{"compound": "Se₅Te₃W₄", "space_group": "No. 8", "system": "biaxial ε∥ = +0.8%, (100) plane", "method": "PBE+D3(BJ)", "energy relative to the unstrained cell [meV/atom]": 1.713, "mean in-plane stress, positive in tension [GPa]": 1.575}
{"compound": "HfSe₄V", "space_group": "No. 10", "method": "PBE+D3(BJ)", "magnetic moment [μB per atom]": 0.19}
{"compound": "MnO₄Ru", "space_group": "No. 47", "system": "biaxial ε∥ = -1%, (001) plane", "method": "SevenNet-l3i5 (machine-learned potential)", "volume [Å³ per atom]": 10.2}
{"compound": "Cd₂STe", "space_group": "No. 156", "system": "under biaxial strain of +4.5% in the (0001) plane, other dimensions fixed", "method": "Stillinger-Weber (force field)", "remark": "without LO-TO splitting", "highest zone-center phonon [cm⁻¹]": 319}
{"compound": "CuLiNa₂Se₂", "space_group": "No. 187", "system": "biaxial ε∥ = -1%, (0001) plane", "method": "DFT (PBEsol)", "theoretical smallest direct gap [eV]": 0.314}
{"compound": "N₅Ti₄Zr", "space_group": "No. 71", "method": "GFN1-xTB (tight binding)", "volume [Å³ per atom]": 9.3}
{"compound": "NiPtRu₂", "space_group": "No. 156", "method": "DFT (LDA)", "density of states within about 0.2 eV of the Fermi level [states/eV per atom]": 1.279, "mean Fermi velocity [10⁵ m/s]": 3.183}
{"compound": "MoS₃SeTi", "space_group": "No. 156", "system": "-1.5% uniaxial deformation along [112̄0]", "method": "DFT (PBE)", "density of states within about 0.2 eV of the Fermi level [states/eV per atom]": 0.206}
{"compound": "Ba₂O₆RuZr", "space_group": "No. 225", "method": "DFT (PBEsol)", "lowest optical phonon at the zone centre (negative if imaginary) [cm⁻¹]": 114.0}
{"compound": "alpha-quartz-type FePO4", "space_group": "P3121", "system": "-0.5% biaxial strain in the (11-20) plane", "method": "DFT (PBEsol)", "remark": "not the ground state", "volume [Å³ per atom]": 14.1, "experiment": "unstrained FePO4 (P3121): volume = 13.94 Å³/atom (diffraction)"}
{"compound": "ottemannite ditin trisulfide", "method": "DFT (r2SCAN)", "hole mass (harmonic mean over directions) [m_e]": 0.797}
{"compound": "Ag₂NiSn", "space_group": "No. 129", "system": "biaxial ε∥ = -4.5%, (001) plane", "method": "DFT (PBEsol)", "volume [Å³ per atom]": 15.9}
{"compound": "Fe₂Mn₂Ni₃Pd", "space_group": "No. 47", "system": "+1.5% uniaxial deformation along [010]", "method": "DFT (PBEsol)", "density of states within about 0.2 eV of the Fermi level [states/eV per atom]": 1.082, "spin polarisation near the Fermi level [%]": -48.30, "largest spin moment on one atom [μB]": 3.227}
{"compound": "SSe₃SnV", "system": "2D form, strained -1.6% along both in-plane axes", "method": "RPBE", "magnetic moment [μB per atom]": 0.16}
{"compound": "CrGe₂Si₂W", "space_group": "No. 38", "method": "PW91", "remark": "doubtful", "density of states within about 0.2 eV of the Fermi level [states/eV per atom]": 0.171}
{"compound": "CuPt-ordered AsGa₂P", "method": "r2SCAN+D3(BJ)", "formation energy [eV per atom]": -0.47}
{"compound": "Ba₂O₆ScTa", "space_group": "No. 38", "system": "lattice fixed to that of ScPb₂TaO₆", "method": "DFT (r2SCAN)", "theoretical smallest direct gap [eV]": 2.020, "experiment": "unstrained Ba2O6ScTa (Fm-3m): band gap = 4.66 eV (powder, diffuse reflectance)"}
{"compound": "Mg₄S₃Te", "space_group": "No. 6", "method": "DFT (r2SCAN)", "volume [Å³ per atom]": 25.0}
{"compound": "HfTi3O8", "space_group": "P-4m2", "method": "DFT (PBE)", "theoretical smallest direct gap [eV]": 2.345}
{"compound": "C₂SiTi", "space_group": "No. 156", "method": "PET-OMat-S (machine-learned potential)", "volume [Å³ per atom]": 11.9}
{"compound": "CrN₂Ta", "space_group": "No. 25", "method": "DFT (PBE)", "volume [Å³ per atom]": 9.6}
{"compound": "GeSi₇", "space_group": "No. 215", "method": "SCAN", "volume [Å³ per atom]": 20.4}
{"compound": "CoCl2", "system": "sheet, +0.5% uniaxial strain in its plane, at right angles to a shortest lattice vector", "method": "DFT (PBE)", "mean distance to the nearest neighbour [Å]": 2.440, "height between the outermost atoms [Å]": 2.649, "shortest distance from Cl to its first shell of neighbours [Å]": 2.440, "longest distance from Cl to its first shell of neighbours [Å]": 2.449, "transverse strain in the plane [%]": -0.139}
{"compound": "Mo₃SeTe₇W", "space_group": "No. 156", "system": "biaxial ε∥ = +0.75%, (0001) plane", "method": "rVV10", "electron effective mass [electron masses]": 0.52}